DFT results

DFT (PBEsol) gives Li2MgPbSe4 in I-4 a hole mass (harmonic mean over directions) of 0.573 m_e, a shear modulus (Hill average) of 10.79 GPa, a Young's modulus (Hill average) of 28.95 GPa, an elastic constant C11 of 36.76 GPa and an elastic constant C12 of 25.24 GPa.

MS0 predicts that cubic BaRaZrSnO6 in F-43m (remark: doubtful) has a hole mass (harmonic mean over directions) of 1.269 m_e.

DFT (r2SCAN) gives iridarsenite (IrAs2) in P21/c a volume of 17.6 Å³/atom. When IrAs2 (P21/c) is measured, the volume is 17.34 Å³/atom (diffraction).

rSCAN gives tetragonal Ta2VRh in P4/mmm (remark: doubtful: it includes the strain energy of another functional's geometry) a formation energy of -0.32 eV/atom.

DFT (r2SCAN) gives tetragonal InGaTe2 in P4/mmm (at 1.5 GPa) (remark: doubtful) a density of states within about 0.2 eV of the Fermi level of 0.426 states/eV per atom and a mean Fermi velocity of 8.155 10⁵ m/s.

DFT (r2SCAN) predicts that hexagonal LaAuSn in P6_3mc (+1% biaxial strain in the (0001) plane) has an energy relative to the unstrained cell of 2.001 meV/atom and a mean in-plane stress, positive in tension of 1.210 GPa.

non-SCC DFTB (tight binding) gives zincblende BN (+2.4% uniaxial strain along [001]) a volume of 6.5 Å³/atom. When unstrained BN (F-43m) is measured, the volume is 5.91 Å³/atom (diffraction).

hybrid DFT (HSE06) gives LaAl2GaN4 in Pmm2 a computed smallest direct gap of 2.678 eV.

SOGGA gives trigonal Be2SrAs2 in P-3m1 a lowest optical phonon at the zone centre (negative if imaginary) of 69.23 cm⁻¹.

hybrid DFT (HSE06) predicts that C16 Zr2Ni in I4/mcm (remark: without LO-TO splitting) has a highest zone-center phonon of 206 cm-1.

DFT (PBEsol) gives orthorhombic B5N3AsP in Amm2 a formation energy of -0.43 eV/atom.

hybrid DFT (HSE06) predicts that hexagonal K2CdZnP2 in P-6m2 has a volume of 26.6 Å³/atom.